GGA-PBEsol gives a sheet of BiSbSe2Te (+2% biaxial strain in its plane) a computed energy band gap of 0.7 eV.
GGA-PBE predicts that Al2AsIn2PSb2 (Pmm2) (uniaxial ε_[100] = -4.5%, ε⊥ = 0) has a computed energy band gap of 0.0 eV.
HSE06@PBE gives As2CaMg2 (P-3m1) a computed energy band gap of 1.9 eV.
GGA-PBE predicts that Ge3Si8Sn (P3m1) (-1% uniaxial strain parallel to [0001]) (remark: doubtful: the gap is so narrow that the bands may be crossed or inverted) has a computed energy band gap of 0.0 eV.
PBE+D3(BJ) predicts that HfS2Se2W (P-6m2) has a computed energy band gap of 0.0 eV.
HSE03 gives AlO4Ta (Cmc21) a computed energy band gap of 4.7 eV.
HSE06@PBE predicts that hexagonal Rb3Sb (P63/mmc) has a computed energy band gap of 0.6 eV. As measured, Rb3Sb (cubic) has a band gap of 1.0 eV (p-type photocathode).
HSE03 predicts that Cl4Ti (P2/c) (lattice parameters set to ZrCl4 values) has a computed energy band gap of 3.4 eV.
HSE06@PBE predicts that Sr2SnZrO6 (Amm2) (at 2 GPa) has a computed energy band gap of 4.2 eV.
PBE0@PBE predicts that GeMg2O6Si (R3) ((0001) biaxial strain, ε∥ = +1.5%, ε⊥ = 0) has a computed energy band gap of 7.2 eV.
r²SCAN gives Ge2PdPt2 (Amm2) (at a pressure of 2.5 GPa) a computed energy band gap of 0.0 eV.
DFT-LDA predicts that BaCdMn2O6 (P-6m2) has a computed energy band gap of 0.0 eV.
WC predicts that paraelectric LiNbO3 ((0001)-plane biaxial strain: -3%) has a computed energy band gap of 2.5 eV. Measurements on unstrained LiNbO3 (trigonal, R3c) find a band gap of 4.0 eV.
WC gives ordered W0.5Mo0.5 (Ama2) a computed energy band gap of 0.0 eV.
r²SCAN predicts that RbO3Cl (R3m) (+1.6% uniaxial strain along [1-100], other dimensions held) has a computed energy band gap of 5.9 eV.
HSE06@PBE predicts that HISe2Y2 (Pmm2) has a computed energy band gap of 1.1 eV.
GGA-PBEsol predicts that hexagonal La2O3 (P-3m1) ((0001)-plane biaxial strain: -0.5%) has a computed energy band gap of 3.8 eV. As measured, unstrained La2O3 (P-3m1) has a band gap of 6.0 eV.
HSE gives Hf2Na2O5 (P4/mmm) a computed energy band gap of 3.4 eV.
PBE0@PBE predicts that antifluorite K2O (Fm-3m) (uniaxial ε_[111] = +1.6%, ε⊥ = 0) has a computed energy band gap of 4.0 eV.
HSE06@PBE gives LiH (Fm-3m) (-3% uniaxial strain along [110]) a computed energy band gap of 3.7 eV.
r2SCAN+D3(BJ) predicts that AuCu2Sn3 (Cm) ((001)-plane biaxial strain: +1.5%) has a computed energy band gap of 0.0 eV.
HSE06@PBE predicts that Ag2AlInTe4 (I-4) ((001)-plane biaxial strain: -1.6%) has a computed energy band gap of 1.4 eV.
GGA-PBEsol predicts that ordered Hf0.5Zr0.5O2 (P4/nbm) has a computed energy band gap of 3.8 eV.
PBE0 gives AlIn3N6Sc2 (Fmmm) (ordered Fmmm structure with 67% unlike-atom pairs) a computed energy band gap of 2.6 eV.
GGA-PBEsol predicts that HfN6Ti4Zr (C2) (+1.12% [001]/[010] shear strain) has a computed energy band gap of 0.0 eV.
GGA-PBEsol predicts that La2O6SnZn (Fm-3m) has a computed energy band gap of 2.0 eV.
GLLB-SC gives spinel Al2S4Zn a computed energy band gap of 4.0 eV. In the lab, it shows a band gap of 3.5 eV (single crystal, 300 K, optical absorption edge).
GGA-PBEsol predicts that chalcopyrite CuGaS2 (I-42d) (+2.4% biaxial strain in the (100) plane, other dimensions held) has a computed energy band gap of 0.5 eV. Experiment gives unstrained CuGaS2 (chalcopyrite, I-42d) a band gap of 2.4 eV (300 K).
GGA-PBE gives GeNi2O4 (I-42m) a computed energy band gap of 0.0 eV.
GGA-PBE gives a freestanding sheet of AlCl3 (under an in-plane biaxial strain of +1%) a computed energy band gap of 5.5 eV.
revTPSS gives cubic Ba2BiO6Ta (Fm-3m) a computed energy band gap of 2.6 eV. In the lab, Ba2BiO6Ta (R-3) shows a band gap of 3.2 eV (film, 40 nm, optical absorption).
AM05 predicts that Cr2HfMo4Nb (P4/mmm) has a computed energy band gap of 0.0 eV.